First-principles data

MgZrZn (P4/nmm), +1.5% shear strain between [100] and [001]
functional: PET-MAD-S 1.6 (machine-learned potential)
remark: doubtful: it relaxed to a cell whose proportions differ from the given one's by over 8%
energy relative to the unstrained cell: 0.763 meV/atom
shear stress: 0.850 GPa

triclinic C8H10N14O4 (No. 2)
functional: r2SCAN+D3(BJ)
volume: 9.7 Å³/atom
lab value: volume = 9.96 Å³/atom (150 K, diffraction)

monoclinic YScAl4N6 (No. 6), +2.4% uniaxial strain along [001], other dimensions held
functional: PBEsol
hole mass (harmonic mean over directions): 0.455 m_e
energy relative to the unstrained cell: 8.303 meV/atom
uniaxial stress, positive in tension: 11.06 GPa

monoclinic Pb2ZrSnO6 (No. 6)
functional: r2SCAN
theoretical band gap: 3.03 eV

LaO3 (Cmcm)
functional: SCAN
theoretical band gap: 0.00 eV

HfVS3Te (P3m1)
functional: rev-vdW-DF2
net magnetic moment: 0.18 μB/atom

trigonal V2PdAsS4 (No. 149)
functional: PET-MAD-S 1.6 (machine-learned potential)
volume: 16.5 Å³/atom

rhombohedral Ta2Si5C7 (No. 160)
functional: PET-OMat-S (machine-learned potential)
shear modulus (Hill average): 100.7 GPa
Young's modulus (Hill average): 257.7 GPa
elastic constant C11: 373.6 GPa
elastic constant C12: 94.01 GPa
elastic constant C13: 100.5 GPa
elastic constant C33: 422.2 GPa

tetragonal MgHgGe2P4 (No. 82), +1.2% uniaxial strain along [001]
functional: HSE06
lattice constant a: 5.705 Å
lattice constant c: 10.90 Å
density: 4.625 g/cm³
mean distance to the nearest neighbour: 2.386 Å
shortest distance from P to its first shell of neighbours: 2.334 Å
longest distance from P to its first shell of neighbours: 2.561 Å

monoclinic In2Ga2GeO8 (No. 12), -2% biaxial strain in the (001) plane
functional: PBEsol
mean electron effective mass: 0.24 m_e

tetragonal Cu2GeSb2 (No. 122)
functional: PET-OMat-S (machine-learned potential)
volume: 23.7 Å³/atom

full-Heusler MnCo2Sn, +0.5% biaxial strain in the (111) plane
functional: MACE-MPA-0 (machine-learned potential)
energy relative to the unstrained cell: 0.757 meV/atom
mean in-plane stress, positive in tension: 1.792 GPa